Benchmark for Cs2HgSe2 (Pbam)

Band gap: experiment: 3.0 eV (optical gap, at an unstated temperature, by diffuse reflectance, on a powder); 2.9 eV (optical gap, powder, diffuse reflectance onset) | calculated: optB86b-vdW 1.83 eV; G0W0 from PBE, on the r2SCAN+rVV10 structure 3.50 eV; DFT (r2SCAN) 2.27 eV; LAK 2.24 eV; G0W0 from r2SCAN, on the r2SCAN+rVV10 structure 3.74 eV; PBE0 3.46 eV; B3LYP 2.97 eV; vdW-DF2 1.42 eV; BLYP 1.64 eV; LC-ωPBE, on the r2SCAN+rVV10 structure 7.62 eV; SCAN 2.29 eV; G0W0 from HSE06, on the r2SCAN+rVV10 structure 3.92 eV; DD-r2SCANH with spin-orbit coupling, on the r2SCAN+rVV10 structure 3.67 eV; hybrid DFT (HSE06) 2.85 eV
Volume: experiment: 39.83 Å³/atom (100 K, diffraction) | calculated: MS2 41.66 Å³/atom; DFT (r2SCAN) 41.8 Å³/atom; hybrid DFT (HSE06) 42.85 Å³/atom; PBE+D3 40.66 Å³/atom; r2SCAN+D4 41.03 Å³/atom; DFT (PBEsol) 39.73 Å³/atom; DFT-LDA 37.09 Å³/atom; HSEsol 40.03 Å³/atom; revPBE+D3 41.47 Å³/atom; LAK 42.42 Å³/atom; PET-MAD-S 1.6+D3(BJ) (machine-learned potential) 40.24 Å³/atom; r2SCAN0 41.56 Å³/atom; DFT (PBE) 43.69 Å³/atom; PBE0 42.7 Å³/atom